Calculated properties

Crystal & Space group & System & Functional & Remark & Result & measured \\
\hline
ZrNb2Si2C5 & #156 & ordered P3m1 structure with 30% unlike-atom pairs & DFT-PBEsol & - & ΔE_f 0.04 eV atom⁻¹ & - \\
TiNbMo5 & #42 & - & DFT (r2SCAN) & - & average volume per atom 16.1 A^3/atom & - \\
silicon-II & - & - & PBEsol+D3 & - & average volume per atom 14.9 A^3/atom & Si (Fd-3m): volume 20.02 Å³/atom (298 K, diffraction) \\
BS (boron monosulfide) & #42 & lattice fixed to that of BSe & r2SCAN+rVV10 & - & ⟨d_NN⟩ 1.885 Å; mean S-site bond distance (CN = 3) 2.042 Å & - \\
InN & P42/mnm & - & DFT-PBEsol & - & bulk modulus B 125 GPa & InN (wurtzite, P63mc): bulk modulus 140 GPa (300 K, adiabatic, derived from measured elastic constants) \\
SNF3 & Pnma & - & HSE06+D3 & doubtful: two programs disagree under rev-vdW-DF2 & average volume per atom 15.3 A^3/atom & - \\
NaLiMgZrSe4 & #10 & -1% [100] uniaxial strain & SCAN & - & theoretical band-gap energy 0.85 eV & - \\
PdCo4Ag & F-43m & - & SevenNet-l3i5 (machine-learned potential) & - & ΔE_f 0.16 eV atom⁻¹ & - \\
CsRbAg6Se4 & #8 & - & SevenNet-l3i5 (machine-learned potential) & - & ΔE_f -0.44 eV atom⁻¹ & - \\
MgZn5Se2Te4 & #156 & - & PET-OMat-S (machine-learned potential) & - & elastic stiffness c44 16.53 GPa; ν_VRH 0.303; v_L (polycrystal) 3.738 km/s; aggregate shear-wave velocity V_S 1.986 km/s; Debye temperature from elastic constants 216.7 K & - \\
CoNi3Pd4 & #160 & - & EAM (force field) & - & elastic stiffness c44 47.58 GPa; ν_VRH 0.353; v_L (polycrystal) 4.765 km/s; aggregate shear-wave velocity V_S 2.273 km/s; Debye temperature from elastic constants 322.2 K & - \\
MgSn4S5 & #87 & - & SOGGA & doubtful: the cell is unstable against strain in DFT & bulk modulus B 57 GPa & - \\
Ta4W3Ru & #69 & - & MACE-MPA-0 (machine-learned potential) & - & G_Hill 113.8 GPa; Hill Young's modulus E_H 301.2 GPa; maximum phonon frequency at Γ (simulation cell) 180.6 cm⁻¹; ΔE relative to the Pmmm configuration 3.569 meV per atom; ν_VRH 0.323; v_L (polycrystal) 5.067 km/s & - \\
In4Ga3AlSb8 & #115 & - & DFT (r2SCAN) & doubtful: the gap is so narrow that the bands may be inverted & electron band mass 0.02 m₀ & - \\
Mo3Se4Te2 & #156 & - & HSE06+D3 & - & theoretical band-gap energy 0.91 eV & - \\
Sc2AuAl & #123 & - & DFT (LDA) & - & theoretical band-gap energy 0.00 eV & - \\